* SrHOCl [P63mc], +1.5% biaxial strain in the (11-20) plane: HSE06 hybrid DFT calculated energy gap 6.46 eV
* Al₂Te₂S₃ [C2/m], on the lattice of Ga2Te2S3: TASK calculated energy gap 1.30 eV
* Pb₂TeSe₆ [P-31m]: HSE06+D3(BJ) calculated energy gap 0.00 eV
* In₂PdLaSi [I4mm]: HSE06 hybrid DFT calculated energy gap 0.00 eV
* YSeCl [Pmmn]: HSE06+D3 calculated energy gap 3.27 eV
* WNb₁₁ [Immm], at 5 GPa: HSE06 hybrid DFT calculated energy gap 0.00 eV
* VBiF₆ [R-3]: HSE06 hybrid DFT calculated energy gap 3.45 eV
* AlY₃La₄O₁₂ [P-1], -2.4% biaxial strain in the (100) plane: HSE06 hybrid DFT calculated energy gap 6.03 eV
* In₃B₃N₄P₂ [P3m1]: r²SCAN+rVV10 calculated energy gap 0.00 eV
* MnCoNi2Al4 [P4/mmm]: r2SCAN meta-GGA calculated energy gap 0.00 eV
* LaNiO3 [R-3c], +1.5% biaxial strain in the (0001) plane: r²SCAN+SOC calculated energy gap 0.00 eV; vs expt.: unstrained LaNiO3 (R-3c): band gap 0 eV (a metal, no gap)
* Mg2CdZnTe4 [Cm]: evGW@r²SCAN calculated energy gap 3.03 eV